Computed values

formula; space group; theory; μ_spin(Ru) [μB]; measured
Ba4O10Ru3; #64; DFT (LDA); 0.17; ordered moment 1 μB (for Ru, roughly, the largest, on the Ru at the trimers' ends)
layered perovskite Sr2RuO4; I4/mmm; MS2; 1.06; -
9R-BaO3Ru; -; vdW-DF3-opt2; 0.22; -
B2 GaRu; -; r2SCAN0; 0.22; -